| Crystal | Space group | System | Theory | Remark | Highest optical phonon frequency at Γ [cm-1] | lab value |
|---|---|---|---|---|---|---|
| ZrTa2 | I4/mmm | -3% uniaxial strain along [001] | PET-MAD-S 1.6 (machine-learned potential) | without LO-TO splitting | 148 | - |
| LiScN2O7 | C2 | - | PBE | without LO-TO splitting | 1080 | - |
| rocksalt MgS | Fm-3m | - | LDA | without LO-TO splitting | 254 | highest zone-centre phonon = 240 cm⁻¹ (infrared spectroscopy) |
| TiRuIrAl | P4mm | +3% uniaxial strain along [001] | PBE | without LO-TO splitting | 381 | - |
| YbMg2Sb2 | P-3m1 | - | PET-OMat-S (machine-learned potential) | doubtful: it relaxed to a cell whose proportions differ from the given one's by over 8%; without LO-TO splitting | 222 | - |
| CaZnSSe | P3m1 | - | PET-MAD-S 1.6+D3(BJ) (machine-learned potential) | without LO-TO splitting | 353 | - |
| KNbO3 | Pm-3m | - | PBEsol | without LO-TO splitting | 487 | highest zone-centre phonon = 826 cm⁻¹ (cubic, 710 K, LO3 mode, IR reflectance) |
| MoSSe | - | sheet, +4.8% biaxial strain in its plane | revPBE | without LO-TO splitting | 397 | - |
| BaMgGe | F-43m | - | vdW-DF-cx | without LO-TO splitting | 190 | - |
| NbWSe4 | P-6m2 | - | PBE+D3(BJ) | without LO-TO splitting | 315 | - |
| CoRuAl2 | P4/mmm | - | PBEsol | without LO-TO splitting | 387 | - |
| CoCu | Cmmm | - | SevenNet-0 (machine-learned potential) | without LO-TO splitting | 235 | - |
| ferroelectric NaNO2 | - | +0.8% uniaxial strain along [001] | PBEsol | without LO-TO splitting | 1342 | unstrained NaNO2 (ferroelectric, Imm2): highest zone-centre phonon = 1320 cm⁻¹ (298 K, A1 internal mode nu1, only TO modes listed) |
| ordered Mg0.75Zn0.25Se | Pm-3m | - | r²SCAN | without LO-TO splitting | 230 | - |
| ScNbO4 | Cmmm | - | SevenNet-l3i5 (machine-learned potential) | without LO-TO splitting | 769 | - |
| ordered Ge0.875Si0.125 | P3m1 | +3% biaxial strain in the (0001) plane | Tersoff (force field) | without LO-TO splitting | 410 | - |